crystal & symmetry & system & theory & remark & result & lab value \\
\hline
C26H8Br2F14N2O4 & P-1 & - & r2SCAN+D3(BJ) & - & cell volume per atom 11.3 Å^3/atom & volume 11.57 Å³/atom (100 K, diffraction) \\
orthorhombic CoPt$_3$Ni$_2$Si$_3$ & Imm2 & +1.5% [001] uniaxial strain & DFT-HSE06 & - & mean density of states in a window of roughly ±0.2 eV centred on E$_F$ 0.417 states/eV per atom & - \\
trigonal Ge$_2$Al$_2$S$_5$ & P$\bar{3}$m1 & - & DFT-HSE06 & - & calculated energy gap 0.00 eV & - \\
C5H6N2O5 & P-1 & +2.4% biaxial strain in the (001) plane, other dimensions held & r2SCAN+D3(BJ) & - & calculated energy gap 2.84 eV & - \\
Be2CdZn2Se5 & I-4m2 & - & TASK & - & orientationally averaged effective hole mass (harmonic average) 0.441 m_0 & - \\
TiRuSi & Pnma & +1% uniaxial strain along [010] & AM05 & doubtful: the average over energy may be far from the value at the Fermi level itself, and can even change the other way & mean density of states in a window of roughly ±0.4 eV centred on E$_F$ 0.568 states/eV per atom & - \\
wolframite-type ScNbO4 & P2/c & - & MACE-MPA-0 (machine-learned potential) & - & ΔH$_f$ -3.19 eV atom⁻¹ & - \\
monoclinic C$_{10}$H$_8$N$_2$S$_2$ & P2$_1$/c & - & HSE06+D3 & - & cell volume per atom 11.0 Å^3/atom & volume 10.94 Å³/atom (153 K, diffraction) \\